Computed values

hexagonal CdS / B3LYP / volume: 26.6 Å³ per atom; vs measured: volume = 25.12 Å³/atom (diffraction)